Calculated properties

ordered CuCoAs0.5Sb0.5 (P4mm)
functional: DFT (PBE)
average DOS within approximately ±0.2 eV of the Fermi level: 0.763 states/eV per atom
spin polarization near the Fermi level: 18.14 %
maximum atom-resolved spin moment: 0.241 μB

Sb2SeTe2 (C2/m)
functional: PET-OMAD-S+D3(BJ) (machine-learned potential)
mean atomic volume: 27.9 A^3/atom
measured: Sb2SeTe2 (R-3m): volume 30.32 Å³/atom (302 K, diffraction)

Eu10RuHg3 (P63/mmc)
functional: PBE+U
mean atomic volume: 35.3 A^3/atom

ordered Sc0.5In0.5N (R-3m), at 8 GPa
functional: DFT (PBEsol)
lowest zone-centre optic mode frequency (negative when imaginary): 150.1 1/cm
ε_∞ (isotropic average): 8.850

S2Ta, sheet, -2.4% biaxial strain in its plane
functional: PET-OMAD-S (machine-learned potential)
remark: without LO-TO splitting
highest Γ-point phonon frequency: 388 1/cm

ordered W0.5Mo0.5RuCo2 (Amm2), +3% biaxial strain in the (001) plane
functional: WC
average DOS within approximately ±0.2 eV of the Fermi level: 0.887 states/eV per atom

cubic SrTiO3 (Pm-3m), -1.5% uniaxial strain along [001]
functional: LAK
mean atomic volume: 12.2 A^3/atom
measured: unstrained SrTiO3 (Pm-3m): volume 11.91 Å³/atom (diffraction)

As2B3InN6 (P3m1)
functional: PBE+D3(BJ)
crystal density: 4.325 g cm⁻³
average nearest-neighbour interatomic distance: 1.782 Å
a-axis length: 2.687 Å
c lattice constant: 23.41 Å
mean bond length between the In site and its 3 nearest neighbours: 2.285 Å

NbO6Pb2Sb (Amm2)
functional: DFT (PBE)
orientationally averaged effective hole mass (harmonic average): 0.407 m0

GaS (R3m)
functional: r2SCAN+D3(BJ)
computed band-gap energy: 1.89 eV
measured: GaS (3-layer polytype, R3m): band gap 2.53 eV (nanostructure, optical)

CdMg4S4Te (R3m)
functional: PBEsol+D3(BJ)
orientationally averaged effective hole mass (harmonic average): 0.333 m0
Hill-averaged shear modulus G_H: 5.87 GPa
Young's modulus (Voigt–Reuss–Hill average): 16.98 GPa
c11: 78.06 GPa
c12: 48.74 GPa

ordered AlAs0.5P0.5 (P-4m2)
functional: DFT (PBEsol)
remark: without LO-TO splitting
highest Γ-point phonon frequency: 413 1/cm

CsF3Mg (Pm-3m), +3% uniaxial strain along [111]
functional: MACE-MPA-0 (machine-learned potential)
strain energy: 4.507 meV atom⁻¹
stress along the uniaxial loading direction (positive for tension): 3.122 GPa

Se2W, sheet
functional: rSCAN
ionization energy: 5.37 eV

body-centered cubic Au
functional: rSCAN
average DOS within approximately ±0.2 eV of the Fermi level: 0.273 states/eV per atom
average Fermi velocity: 14.62 10⁵ m/s
c11: 145.2 GPa
c12: 155.9 GPa
c44: 60.31 GPa

NbW3 (Cmmm), -3% biaxial strain in the (001) plane
functional: DFT (PBEsol)
average DOS within approximately ±0.2 eV of the Fermi level: 0.436 states/eV per atom
strain energy: 47.97 meV atom⁻¹
mean biaxial stress (tension positive): -16.97 GPa

ordered Al0.5In1.5O3 (R3)
functional: PBE0@PBE
computed smallest direct gap: 3.839 eV

ordered Hf1.5Zr0.5NbN3 (P3m1)
functional: PET-MAD-S 1.6 (machine-learned potential)
lowest zone-centre optic mode frequency (negative when imaginary): 70.45 1/cm

cubic spinel CdCr2O4, spins ferromagnetic
functional: HSE06 hybrid DFT
maximum atom-resolved spin moment: 2.917 μB

WS3 (P6/mmm)
functional: DFT (PBE)
compression modulus: 75 GPa

CoGeTi (P-62m)
functional: AM05
remark: doubtful: it includes the strain energy of another functional's geometry
heat of formation: -0.64 eV per atom

rock-salt YN (Fm-3m)
functional: r2SCAN meta-GGA
mean atomic volume: 14.7 A^3/atom
measured: volume 14.50 Å³/atom (diffraction)

B2Mn (P6/mmm), +2.25% biaxial strain in the (0001) plane
functional: PET-OMat-S (machine-learned potential)
strain energy: 17.09 meV atom⁻¹
mean biaxial stress (tension positive): 15.40 GPa

AlGaInP3 (Cm)
functional: GFN1-xTB (tight binding)
remark: without LO-TO splitting
highest Γ-point phonon frequency: 396 1/cm